DFT results

## GdCd4O(BO3)3 (Cm)
revPBE results
atomic volume: 13 Å3/atom
observed: volume 12.04 Å³/atom (293 K, diffraction)

## Ba2GaSe4 (P21/c)
BEEF-vdW results
atomic volume: 32 Å3/atom

## KAg2SbS3 (P-1)
revPBE+D3 results
atomic volume: 23 Å3/atom
observed: volume 24.70 Å³/atom (293 K, diffraction)

## pseudo-hollandite TlCr5Se8
PBE+D3 results
remark: D3 may have made this false
atomic volume: 21 Å3/atom
observed: volume 20.76 Å³/atom (diffraction)

## spinel MnCr2S4 (Fd-3m)
SCAN results
atomic volume: 18 Å3/atom
observed: volume 18.45 Å³/atom (diffraction)

## LuCd4O(BO3)3 (Cm)
rev-vdW-DF2 results
atomic volume: 12 Å3/atom
observed: volume 11.77 Å³/atom (293 K, diffraction)

## perovskite NdGaO3
HSE results
atomic volume: 12 Å3/atom
observed: volume 11.44 Å³/atom (diffraction)

## tetragonal Mn2Sb (P4/nmm)
SCAN results
atomic volume: 18 Å3/atom
observed: volume 18.17 Å³/atom (diffraction)

## GdPt2 (Fd-3m)
RPBE results
atomic volume: 20 Å3/atom
observed: volume 18.54 Å³/atom (diffraction)

## orthorhombic LaGaO3 (Pnma)
vdW-DF3-opt2 results
atomic volume: 12 Å3/atom
observed: volume 11.74 Å³/atom (diffraction)

## BeI2 (I41/acd)
r²SCAN results
atomic volume: 36 Å3/atom
observed: volume 33.01 Å³/atom (diffraction)

## cubic Laves phase YbAl2
MS2 results
atomic volume: 20 Å3/atom

## α-CaSiN2
revPBE+D3 results
atomic volume: 12 Å3/atom
observed: volume 12.11 Å³/atom (150 K, diffraction)

## B2 YCu
r2SCAN0 results
atomic volume: 21 Å3/atom

## Ga4SnS7 (Pc)
B3LYP results
atomic volume: 25 Å3/atom
observed: volume 22.91 Å³/atom (293 K, diffraction)

## cubic Laves phase HfCo2
LAK results
atomic volume: 15 Å3/atom
observed: volume 13.68 Å³/atom (diffraction)